Computed values

Compound & Symmetry & System & Method & Result & measured \\
\hline
ScVAlC & P-6m2 & -1% uniaxial strain along [11-20] & PBEsol & density of states within about 0.2 eV of the Fermi level 0.513 states/eV per atom; energy relative to the unstrained cell 0.999 meV/atom; uniaxial stress, positive in tension -2.215 GPa & - \\
ScInAl2S6 & R3 & - & MACE-MPA-0 (machine-learned potential) & volume 19.6 Å³/atom & - \\
Pb3Si5 & Amm2 & +3.6% shear strain between [001] and [010] & LDA & density of states within about 0.2 eV of the Fermi level 0.261 states/eV per atom & - \\
BiTeCl & P63mc, #186 & - & GW (G0W0 from PBEsol) & computed smallest direct gap 1.727 eV & band gap 0.77 eV (an absorption edge that doping may raise slightly, at 5 K, by infrared transmission, on thin flakes) \\
NiI2 & - & sheet & TPSS & net magnetic moment 0.67 μB/atom & - \\
CsGeI2Br & Pmmm, #47 & (001) in-plane biaxial strain of -1% & PBEsol & volume 36.9 Å³/atom & - \\
Nb3W2Mo2 & Fmm2 & - & LAK & density of states within about 0.2 eV of the Fermi level 0.648 states/eV per atom & - \\
Bi2ScAlO6 & P4/mmm & at 2 GPa & PBE0 & computed smallest direct gap 2.832 eV & - \\